Compound  Symmetry  Case  Method  Atomic volume [Å³/atom]  experiment
trigonal Ca3Hf2O9Pb  P-3m1  -  r2SCAN+rVV10  14  -
Ti2MoZr6N3  C2/m  -3% uniaxial strain along [010]  SOGGA11  17  -
trigonal AlInP2  P3m1  at 2 GPa  GFN1-xTB (tight binding)  23  -
rhombohedral B2Se6SnTi  R-3  -  revTPSS  23  -
cubic BAs  F-43m  +3% uniaxial strain along [001]  PBEsol+D3  14  unstrained BAs (F-43m): volume = 13.63 Å³/atom (diffraction)
monoclinic Cu2SSe3SiZn  Cm  +1.6% biaxial strain in the (001) plane  r2SCAN  21  -
trigonal Cd3HgSe3Te  P3m1  -  HSE06  31  -
monoclinic KNa2Sc3Se6  Cm  -  PET-OMat-S (machine-learned potential)  25  -
Ge2BiInTe5  Cm  -  LDA  29  -
orthorhombic C2Ge5Sn  Cmm2  at 4 GPa  HSE06  17  -
monoclinic Cs4H4SSe2Te  Cm  -  r2SCAN  35  -
Au2Ag2SnSb  R3m  -  r2SCAN+SOC  23  -
In3GaP2Sb2  C2  +1% biaxial strain in the (100) plane  PBEsol  28  -
YGaH6  R-3m  +2% biaxial strain in the (0001) plane  PBEsol  8  -
orthorhombic Ge2Pt5RuSi  Amm2  -  r2SCAN  15  -
B3 MgTe  -  -  r2SCAN  34  MgTe (P63mc): volume = 32.42 Å³/atom (diffraction)